Computed values

crystal	symmetry	case	theory	remark	result	observed
intermetallic Be2RuPt	#123	-	r2SCAN+rVV10	-	volume 11 Å³ per atom	-
GaInPAs	#160	ε_biax = +2% in the (0001) plane	GLLB-SC	-	calculated smallest direct gap 0.484 eV	-
Ta2O5	Cmmm	+0.75% biaxial strain in the (001) plane	PBE	-	lowest optical phonon at the zone centre (negative if imaginary) 14.03 cm⁻¹; mean electronic relative permittivity 5.464; long-wavelength refractive index (mean over directions) 2.337	unstrained Ta2O5 (phase not stated): electronic permittivity 4.84 (from refractive index squared), refractive index 2.24 (single crystal, at 514.5 nm)
gallium aluminum arsenide Ga3AlAs4	#160	+2% [1-100] uniaxial strain, lateral dimensions fixed	PET-MAD-S 1.6 (machine-learned potential)	-	energy relative to the unstrained cell 3.544 meV/atom; uniaxial stress, positive in tension 2.435 GPa	-
Cu2GaAlS4	I-4	-	LDA	doubtful: it includes the strain energy of another functional's geometry	formation energy -0.8 eV per atom	-
Ba2RuSnO6	P4/mmm	-1% biaxial strain in the (001) plane	PBEsol	doubtful	spin polarisation near the Fermi level 6.91 %; largest spin moment on one atom 0.137 μB	-
spinel In2CdO4	-	-	PET-MAD-S 1.6 (machine-learned potential)	-	volume 14 Å³ per atom	volume 13.75 Å³/atom (diffraction)
nickel indium antimonide Ni3In2Sb2	#8	-	r²SCAN	-	calculated band gap 0.0 eV	-